Calculated properties

Within SOGGA, H_i^{×} in ZrSb (No. 63) (supercell of 36 atoms, under antimony-rich conditions) (remark: doubtful: it includes the strain energy of another functional's geometry) is found to have an energy of formation of -1.19 eV.

Measurements on undoped TiCu3LiTe4 (P-43m) find a band gap of 1.34 eV (powder, diffuse reflectance). Cd_Li in TiCu3LiTe4 (No. 215) (site fraction 1/4) was studied in DFT-HSE06, where its calculated largest spacing between adjacent energy levels near the Fermi level equals 0.777 eV, its calculated HOMO-LUMO energy gap ΔEHL equals 0.765 eV, its net spin magnetisation per cell equals 1 Bohr magnetons and its max. atomic spin moment ms equals 0.290 Bohr magnetons.

Within DFT-r2SCAN, Au substituting for Zn in ZnPo (F-43m) (1 in 16) is found to have a lattice parameter along the a axis of 6.325 Å, a ⟨dNN⟩ (dopant site, 4-fold coordination) of 2.796 Å and a volumetric strain based on volume per atom of 0.014 %.

Within DSH, SrIn2O4 (P21/m) is found to have a threshold energy for strong absorption (10 per micrometer) of 5.633 eV, an optical reflectance for 589 nm light of 8.302 %, a refractive index at 589 nm of 1.810, a k at 589 nm of 0.000, a refractive index at 193 nm of 2.121 and a k at 193 nm of 0.324.

Within DFT-HSE06, V_Mg^{×} in Al2Zn2MgBa (No. 164) (24-atom supercell, referenced to the pure elements) (remark: doubtful: it includes the strain energy of another functional's geometry) is found to have an energy of formation of 1.09 eV.

A (10-11)-oriented surface of Mg2SrF6 (No. 162) (13.6 Å thick film) was studied in DFT-PBEsol, where its surface energy per unit area equals 0.54 J m⁻².

A (001)-oriented surface of PdTa4 (No. 69) (11.1 Å thick film) was studied in DFT-HSE06, where its calculated energy band gap equals 0.00 eV.

Sn substituting for Mn in MnNiF6 (R-3) (1 in 4) was studied in PBEsol+DMFT, where its largest paramagnetic-state d-shell local moment at long times equals 2.957 Bohr magnetons and its highest instantaneous on-site magnetic moment of the d electrons equals 3.078 Bohr magnetons.

Within HSE03, Al2Ag2S3Te (No. 5) is found to have a calculated largest spacing between adjacent energy levels near the Fermi level of 2.412 eV and a calculated HOMO-LUMO energy gap ΔEHL of 2.412 eV.

Within DFT-r2SCAN, Hf4SnC2Bi (No. 187) (remark: doubtful) is found to have a density of electronic states g(E) within roughly 0.4 eV on either side of the Fermi level of 0.369 states/eV per atom.

Within DFT-PBEsol, Br_Se (next to 1 Mo and 2 Re) in a sheet of ReMoTaSe6 (site fraction 1/18) (remark: doubtful) is found to have an electron affinity of 3.99 eV.

A (110)-oriented surface of AlZnTi2 (No. 123) (9.9 Å thick film) was studied in MS1 (remark: doubtful: it includes the strain energy of another functional's geometry), where its surface energy per unit area equals 1.85 J m⁻².

Within DFT-r2SCAN, a (101)-oriented surface of RuVNb4 (No. 123) (9.0 Å thick film) is found to have a surface energy per unit area of 2.70 J m⁻².

Within vdW-DF-cx, the (110) surface of LiMoOsAl (F-43m) (8.5 Å film) is found to have a density of electronic states g(E) within roughly 0.2 eV on either side of the Fermi level of 0.694 states/eV per atom.

Within DFT-PBEsol, Ge_In in InZnCo2Ir2Ti2 (No. 115) (site fraction 1/4) is found to have an energy of substitution of -0.82 eV.

CoS2O6F2 (No. 147) was studied in DFT-r2SCAN, where its calculated energy band gap equals 1.80 eV.